* Dy3Fe6Ga2 [Im-3m, No. 229]: DFT (PBE) (remark: 4f levels left out) calculated gap between filled and empty bands at the mesh's k-points, which can be wider than the band gap (0 if under 0.1 eV) 0.00 eV
* PbTiCl6 [Pmma, No. 51]: rVV10 lattice constant a 6.335 Å, lattice constant b 10.80 Å, lattice constant c 6.236 Å, density 3.641 g/cm³, mean distance to the nearest neighbour 2.618 Å
* dhcp Al: DFT (PBE) density of states within about 0.2 eV of the Fermi level 0.409 states/eV per atom, mean Fermi velocity 13.03 10⁵ m/s
* TiPtSe4 [P2/m]: PBE+D3(BJ) energy of formation -0.66 eV/atom
* Zr4Ti2NbN7 [R-3m, No. 166], +1% biaxial strain in the (0001) plane: DFT (PBE) calculated band gap 0.00 eV
* LaHgAl3 [I4mm, No. 107]: rev-vdW-DF2 (remark: doubtful) density of states within about 0.2 eV of the Fermi level 0.383 states/eV per atom
* SnPbSi [P3m1, No. 156]: MS2 (remark: doubtful: it includes the strain energy of another functional's geometry) energy of formation 0.39 eV/atom
* 6H-SiC [P63mc], started as P63mc: DFT-LDA volume 10.2 Å³/atom; vs observed: volume 10.36 Å³/atom (6-layer polytype, diffraction)
* BaHfNi4Al6 [P6/mmm, No. 191], -2.4% biaxial strain in the (0001) plane: DFT (PBEsol) strain normal to the (0001) plane 1.532 %
* Ge5S3Se7 [P3m1, No. 156], on the lattice of Sn5S3Se7: optB88-vdW density of states within about 0.4 eV of the Fermi level 0.501 states/eV per atom
* LiAuSb [P-43m]: DFT-LDA (remark: doubtful: it includes the strain energy of another functional's geometry) energy of formation -0.21 eV/atom
* Hg5Se4Te [I-4m2, No. 119]: Stillinger-Weber (force field) volume 29.2 Å³/atom
* MoPAs [Cm, No. 8], +0.8% uniaxial strain along [100]: DFT (PBEsol) volume 15.5 Å³/atom
* AgAu2In [F-43m, No. 216], on the lattice of AgCu2In: DFT (PBEsol) mean distance to the nearest neighbour 2.699 Å, mean distance from the Au site to its 8 nearest neighbours 2.699 Å
* YSc6N7 [C2/m], -1% biaxial strain in the (010) plane: TPSS energy relative to the unstrained cell 4.062 meV/atom, mean in-plane stress, positive in tension -4.693 GPa
* NaBS2 [P21/c]: DFT (PBEsol) (remark: doubtful) mean electron mass 0.98 m_e